{"compound": "MoCo4Al5", "space_group": "P4/mmm", "method": "MS-PBEl", "near-Fermi-level density of states (DOS, window half-width ≈ 0.2 eV) [states/eV per atom]": 0.586}
{"compound": "B2LuO6Sc", "space_group": "R-3, rhombohedral", "method": "DFT-r2SCAN", "heat of formation [eV/atom]": -3.31}
{"compound": "Zn2GeAs3", "space_group": "Cm", "method": "DFT-PBEsol", "remark": "doubtful: it relaxed to a cell whose proportions differ from the given one's by over 8%", "heat of formation [eV/atom]": -0.06}
{"compound": "As2B3GaNP", "space_group": "Cm, monoclinic", "method": "PBEsol+D3(BJ)", "theoretical band gap [eV]": 0.50}
{"compound": "Li2SiTe4Zn", "space_group": "I-42m, tetragonal", "method": "DFT-HSE06", "effective mass of electrons [m₀]": 0.25}
{"compound": "MnOs6Ga", "space_group": "P-6m2", "method": "DFT-HSE06", "theoretical band gap [eV]": 0.00}
{"compound": "Al2FeMg2S6", "space_group": "C2/m, monoclinic", "method": "BEEF-vdW", "remark": "doubtful: the cell isn't fully relaxed", "mean atomic volume [A^3/atom]": 17.9}
{"compound": "Pb2TeS", "space_group": "P4/mmm", "method": "DFT-HSE06", "theoretical band gap [eV]": 0.49}
{"compound": "HfIr6Sn", "space_group": "P4/mmm", "method": "DFT-PBEsol", "calculated density [g cm⁻³]": 19.86, "nearest-neighbor distance averaged over all atoms [Å]": 2.767, "unit-cell edge length a [Å]": 3.932, "lattice constant c [Å]": 7.845, "mean distance between the iridium site and the 12 closest atoms [Å]": 2.778}
{"compound": "γ-Ge3N4", "space_group": "Fd-3m", "system": "-2.4% biaxial strain in the (110) plane", "method": "DFT-r2SCAN", "remark": "doubtful: two programs disagree under PBEsol", "E_strain [meV/atom]": 22.88}
{"compound": "CrTi3P4", "space_group": "P2/m", "method": "DFT-PBEsol", "remark": "not the ground state", "mean atomic volume [A^3/atom]": 14.6}
{"compound": "IKO3", "space_group": "P2_1/m, monoclinic", "method": "AM05", "mean atomic volume [A^3/atom]": 19.8, "lab value": "IKO3 (P1): volume = 17.78 Å³/atom (diffraction)"}
{"compound": "NbV2S2Se4", "space_group": "P3m1", "system": "spins ferromagnetic", "method": "rev-vdW-DF2", "heat of formation [eV/atom]": -0.87}
{"compound": "ordered YSc0.5Al0.5N2", "space_group": "C2/m, monoclinic", "system": "-1% [010] uniaxial strain", "method": "DFT-PBEsol", "longest center-to-vertex distance in the Y coordination polyhedron [Å]": 2.378, "⟨ε⊥⟩ [%]": 0.281}
{"compound": "CoRuSi3V", "space_group": "Pmm2, orthorhombic", "method": "rev-vdW-DF2", "near-Fermi-level density of states (DOS, window half-width ≈ 0.2 eV) [states/eV per atom]": 0.536}
{"compound": "AsGa5Sb2Te3", "space_group": "Pmm2, orthorhombic", "method": "r²SCAN+SOC", "remark": "doubtful: it includes the strain energy of another functional's geometry", "heat of formation [eV/atom]": -0.33}